We ran HSE06@PBE on monoclinic ordered Si0.5Ge2.5N4 [Pm, No. 6] (+1.5% strain along the [001] axis, no transverse cell relaxation) and found that its computed bandgap is 3.8 eV. We ran PBE+D3 on orthorhombic ordered Ge1.5Si1.5N4 [Imm2, No. 44] and found that its hole effective mass (harmonic mean over directions) is 0.778 m0. We ran HSE06@PBE on monoclinic ordered In0.4Ga0.6As [C2, No. 5] and found that its computed bandgap is 0.8 eV. In experiments on In0.4Ga0.6As (alloy, F-43m), the band gap is 0.9 eV (polycrystal, direct, n-type, extrapolated to 0 K, optical absorption). When La2BiAlO6 [Fm-3m] is calculated with LDA, the average volume per atom is 13 Å³/atom. When cubic BaTiO3 [Pm-3m] (at 4 GPa, started as I4/mcm) is calculated with r2SCAN, the K0 is 199 GPa. In the lab, BaTiO3 (cubic perovskite, Pm-3m) at ambient pressure shows a bulk modulus of 200 GPa. When hexagonal WSiC2 [P63mc, No. 186] (+3% biaxial strain parallel to (0001)) is calculated with PBE (remark: without LO-TO splitting), the ω_max(Γ) is 698 cm⁻¹. When rock-salt AgCl [Fm-3m] (+1% biaxial strain in the (001) plane) is calculated with PBE, the computed smallest direct gap is 3.353 eV. As measured, unstrained AgCl (Fm-3m) has a smallest direct gap of 5.15 eV (single crystal, direct transition at zone centre). We ran HSE06@PBE on a sheet of GeSb2Se2Te2 (remark: doubtful: the step to a band edge, which was taken from another method's bands, may not hold here) and found that its computed bandgap is 0.3 eV. We ran PBEsol on rhombohedral Cs2SnBr3I3 [R3m, No. 160] and found that its computed bandgap is 0.4 eV. As measured, Cs2SnBr3I3 (cubic, Fm-3m) has a band gap of 1.43 eV. We ran PBE on tetragonal ordered CdSe0.25Te0.75 [I-42m, No. 121] and found that its average volume per atom is 35 Å³/atom. We ran MACE-MPA-0 (machine-learned potential) on Mn2ZrTiO6 [R3] and found that its K0 is 150 GPa. We ran LAK on monoclinic TiWAl6 [C2/m, No. 12] and found that its computed bandgap is 0.0 eV. We ran PBE on CO2 [R32] and found that its ρ_calc is 2.594 g cm⁻³, its mean nearest-neighbour distance is 1.396 Å, its lattice parameter along the a axis is 6.643 Å, its length of lattice vector c is 6.634 Å and its average C-site bond length (4 nearest neighbors) is 1.399 Å. When CO2 (cubic, Pa-3) is measured, the density is 1.56 g/cm³ (194 K). We ran GLLB-SC on a 2D sheet of ordered Hf0.5Zr0.5Se2 (uniaxial strain of +1.2% in the sheet plane, transverse to the shortest primitive vector) and found that its hole effective mass (harmonic mean over directions) is 0.210 m0. We ran PBEsol on FeB-type TiSi and found that its average volume per atom is 15 Å³/atom. When cubic SrTiO3 [Pm-3m] (+2.4% uniaxial strain along [111], other dimensions held) is calculated with LDA (remark: without LO-TO splitting), the ω_max(Γ) is 544 cm⁻¹. When unstrained SrTiO3 (cubic perovskite, Pm-3m) is measured, the highest zone-centre phonon is 546 cm⁻¹ (earlier experimental reports). When periclase (MgO) is calculated with SevenNet-l3i5 (machine-learned potential), the average volume per atom is 10 Å³/atom. Experiment gives MgO (Fm-3m) a volume of 9.34 Å³/atom (296 K, diffraction). When orthorhombic LiNO2 [Imm2, No. 44] is calculated with PBEsol, the ρ_calc is 2.183 g cm⁻³, the mean nearest-neighbour distance is 1.502 Å, the lattice parameter along the a axis is 3.177 Å, the b-axis length is 5.074 Å, the length of lattice vector c is 4.997 Å and the average Li-site bond length (7 nearest neighbors) is 2.247 Å. We ran PBE+U on monoclinic Li3Co4SbO8 [C2/m, No. 12] and found that its lattice parameter along the a axis is 10.27 Å, its b-axis length is 6.138 Å, its length of lattice vector c is 6.146 Å and its lattice angle β of the conventional cell is 125.5 °. When orthorhombic HgZn3Se2Te2 [Pmm2, No. 25] (uniaxial strain ∥ [100]: +1.5%) is calculated with PBEsol, the average volume per atom is 27 Å³/atom. We ran PBE on orthorhombic ordered InP0.4As0.6 [Imm2, No. 44] (+2% biaxial strain parallel to (010)) and found that its distance from In to its farthest first-shell neighbor is 2.698 Å and its out-of-plane strain normal to (010) is -1.239 %. When rhombohedral CoNiO2 [R-3m, No. 166] is calculated with PET-OMat-S (machine-learned potential), the average volume per atom is 10 Å³/atom. We ran MS2 on tetragonal ordered Sn0.5Ge0.5Se2 [I-4, No. 82] (-0.75% biaxial strain parallel to (001)) and found that its hole effective mass (harmonic mean over directions) is 0.512 m0, its total energy per atom referenced to zero strain is 0.155 meV per atom and its direction-averaged in-plane stress σip (positive for tension) is -0.071 GPa. We ran PBE+U on cubic Gd4NiGa [F-43m, No. 216] and found that its lattice parameter along the a axis is 13.51 Å. When cubic Rb2CrF6 [Fm-3m, No. 225] is calculated with PBE, the degree of spin polarisation around EF is 100 % and the maximum local spin moment is 1.875 Bohr magnetons. When Mn2Rh3Au3 [P-4m2] is calculated with PBE, the density of states within about 0.2 eV of the Fermi energy is 0.963 states/eV per atom, the degree of spin polarisation around EF is 31.08 % and the maximum local spin moment is 4.103 Bohr magnetons. We ran r2SCAN on cubic TaO [Pm-3m, No. 221] and found that its average volume per atom is 12 Å³/atom. In experiments on TaO (Fm-3m), the volume is 10.50 Å³/atom (diffraction). When trigonal ordered Mg0.5Zn0.5O [P3m1, No. 156] (+1% biaxial strain parallel to (11-20)) is calculated with MACE-MPA-0 (machine-learned potential), the total energy per atom referenced to zero strain is 1.358 meV per atom and the direction-averaged in-plane stress σip (positive for tension) is 1.785 GPa. We ran PBE on orthorhombic Li2HOCl [Pnma, No. 62] and found that its me* is 0.58 m0. When ZrSi2-type TiGe2 is calculated with optB88-vdW, the E_f is -0.3 eV atom⁻¹. When tetragonal Co2Fe2Ni [I4mm, No. 107] is calculated with MEAM (force field), the lowest ω_opt(Γ) (< 0 if imaginary) is 114.5 cm⁻¹. When orthorhombic Zr3N2O3 [Cmcm, No. 63] (uniaxial strain ∥ [001]: +0.5%) is calculated with PBEsol, the average volume per atom is 14 Å³/atom.